| Crystal | Space group | Case | experimental value | Functional | Remark | Result |
|---|---|---|---|---|---|---|
| L12 Mn<sub>3</sub>Ge | - | +2% biaxial strain in the (001) plane | unstrained Mn3Ge (Pm-3m): ordered moment = 0.87 μB (powder, for Mn, saturation magnetisation per Mn) | LAK | - | DOS within ~0.2 eV of E<sub>F</sub> 0.910 states/eV per atom; Fermi-surface average of v<sub>F</sub> 3.924 10⁵ m/s; degree of spin polarisation around E<sub>F</sub> -60.01 %; maximum local spin moment 3.956 Bohr magnetons; energy difference ΔE with respect to the unstrained lattice 1.936 meV per atom; average in-plane stress (tensile positive) 1.333 GPa |
| orthorhombic Ba<sub>3</sub>SrCo<sub>2</sub>Pd<sub>2</sub>N<sub>2</sub> | Fmmm | - | - | r²SCAN | - | DOS within ~0.4 eV of E<sub>F</sub> 0.443 states/eV per atom; largest normal-mode wavenumber at the simulation cell's Brillouin-zone center 832.9 cm^-1 |
| InAlN2 | Pmn21 | +0.8% uniaxial strain along [010] | - | GGA-PBEsol | - | average volume per atom 12.7 Å3/atom |
| MnFeNiGa | F-43m | - | - | MACE-MPA-0 (machine-learned potential) | without LO-TO splitting | highest Γ-point phonon frequency 234 cm^-1 |
| orthorhombic LaLuAg<sub>2</sub>O<sub>2</sub> (lanthanum lutetium silver oxide) | Imma | - | - | r²SCAN | - | DOS within ~0.4 eV of E<sub>F</sub> 0.234 states/eV per atom; largest normal-mode wavenumber at the simulation cell's Brillouin-zone center 585.8 cm^-1 |
| ScTiZr6Cu4 | I4mm | -2.4% biaxial strain in the (001) plane | - | GGA-PBEsol | - | average volume per atom 17.8 Å3/atom |
| monoclinic ordered CdAs<sub>1.25</sub>P<sub>0.75</sub> | P2 | - | - | PET-OMAD-S (machine-learned potential) | - | formation enthalpy -0.05 eV per atom |
| Hf3Rh6Zn2Ga | Immm | - | - | PET-MAD-S 1.6 (machine-learned potential) | - | formation enthalpy -0.90 eV per atom |